With PBE, we obtain for the (11-20) surface of HfLiGa [P-6m2] (8.8 Å film) an average DOS within approximately ±0.2 eV of the Fermi level of 1.104 states/eV per atom. With PET-OMat-S (machine-learned potential), we obtain for a (100)-oriented ordered Cd<sub>0.2</sub>Hg<sub>0.8</sub>S surface [Imm2, no. 44] (4.2 Å film) a surface energy of 0.15 J m-2. When bulk MgO (cubic, Fm-3m) is measured, the band gap is 7.5 eV. With LDA, we obtain for a (10-10)-oriented wurtzite magnesium oxide surface [P6<sub>3</sub>mc, no. 186] (5.7 Å film) a calculated smallest direct gap of 3.033 eV. With r2SCAN, we obtain for Pt<sub>6</sub>SiGe<sub>2</sub> [P-6, no. 174] a volume of 15.2 Å3/atom. Calculations on a neutral In vacancy in zinc-blende InAs [F-43m] (32-atom cell) with PBEsol yield a mean radial shift ⟨Δr⟩ of the defect's first neighbours (negative if inward) of -0.410 angstrom and a maximum host-atom displacement of 0.410 angstrom. With PET-OMat-S (machine-learned potential), we obtain for a neutral Nb interstitial in NbW2MoSe8 [Pmm2] (24-atom cell, from the pure elements) (remark: doubtful: it includes the strain energy of another functional's geometry) a defect formation energy of 1.10 eV. Calculations on MnAu2Al [Fm-3m] with PBE yield an average DOS within approximately ±0.2 eV of the Fermi level of 0.387 states/eV per atom, an average band velocity magnitude at E<sub>F</sub> of 8.177 10⁵ m/s, a spin polarization ratio near the Fermi energy of -27.47 % and a highest spin magnetic moment among all atomic sites of 3.930 Bohr magnetons. Calculations on a neutral V<sub>Se</sub> center (site 2 of 3) in a sheet of gallium selenide (GaSe) (36-atom cell) with HSE06@PBE (remark: doubtful) yield an E<sub>vac</sub> − E<sub>CBM</sub> of 3.94 eV. Calculations on PdNiSi [Amm2] with PBEsol yield a calculated E<sub>gap</sub> of 0.00 eV. With HSEsol, we obtain for Mg<sub>2</sub>SnGeO<sub>6</sub> [R3, no. 146] (remark: doubtful: it includes the strain energy of another functional's geometry) a mixing energy relative to MgSnO<sub>3</sub> and MgGeO<sub>3</sub> in the R-3 structure of 12.03 meV/atom. With LDA, we obtain for a nanosheet of 2H-tungsten ditelluride (4 layers) an ionisation energy of 4.88 eV. With PBEsol, we obtain for a (010)-oriented FeB-type hafnium monosilicide surface (7.5 Å film) a mean nearest-neighbour (NN) spacing of 2.523 angstrom, a distance between the top and bottom atomic planes of the slab of 5.779 angstrom and a minimum atomic pair distance r<sub>min</sub> of 2.393 angstrom. With LDA, we obtain for ZnZrO3 [R3c] a calculated E<sub>gap</sub> of 3.85 eV. Calculations on zirconium disilicide (ZrSi<sub>2</sub>) [C2/c, no. 15] with PBE yield a lattice parameter along the a axis of 3.704 angstrom, a unit-cell edge length b of 14.79 angstrom and a lattice constant c of 3.679 angstrom. Calculations on a (010)-oriented Rh2O3(II)-type indium oxide surface (11.2 Å film) with PBEsol (remark: doubtful: it includes the strain energy of another functional's geometry) yield a surface energy of 1.51 J m-2. Calculations on a (001)-oriented rock-salt scandium nitride surface (13.5 Å film) with PBEsol yield a mean nearest-neighbour (NN) spacing of 2.192 angstrom, a distance between the top and bottom atomic planes of the slab of 11.06 angstrom and a minimum atomic pair distance r<sub>min</sub> of 2.162 angstrom. With WC, we obtain for Li4MnFe3As4O16 [Pm] (remark: not the ground state; doubtful: it includes the strain energy of another functional's geometry) a formation energy of -1.40 eV/atom. With PBE+D3(BJ), we obtain for a (010)-oriented InGa<sub>3</sub>P<sub>2</sub>As<sub>2</sub> surface [Cm, no. 8] (10.0 Å film) an E<sub>vac</sub> − E<sub>CBM</sub> of 4.19 eV. With HSE06@PBE, we obtain for the (11-20) surface plane of lanthanum oxyselenide (La<sub>2</sub>O<sub>2</sub>Se) [P-3m1, no. 164] (4.0 Å film) an E<sub>vac</sub> − E<sub>CBM</sub> of 1.54 eV. Experiment gives CuInSe2 (I-42d) an ionisation energy of 5.65 eV (single crystal, (011) face, photoelectron spectroscopy). With PBE, we obtain for the (11-20) surface of CuInSe2 [R3m] (8.3 Å film) an ionisation energy of 4.82 eV. Calculations on a neutral V<sub>Sb</sub> center in Ga<sub>2</sub>AlAs<sub>2</sub>Sb [Imm2, no. 44] (30-atom cell) with PBEsol yield a calculated energy separation between the highest filled and lowest empty states of 0.000 eV. With TPSS, we obtain for an Au<sub>Mg</sub> center (site 1 of 2) in Li<sub>3</sub>Mg<sub>3</sub>Ag<sub>2</sub> [Amm2, no. 38] (8.33% Au) an average DOS within approximately ±0.4 eV of the Fermi level of 0.349 states/eV per atom. Calculations on a nanosheet of Pt<sub>2</sub>S<sub>2</sub>SeTe [P3m1, no. 156] (1 layer) with PBE+D3(BJ) (remark: doubtful) yield an ionisation energy of 5.42 eV. Calculations on a neutral V<sub>In</sub> center (6-fold site) in CuIn<sub>5</sub>O<sub>8</sub> [F-43m, no. 216] (28-atom cell, from the pure elements) with PBE (remark: doubtful) yield a defect formation energy of 4.79 eV.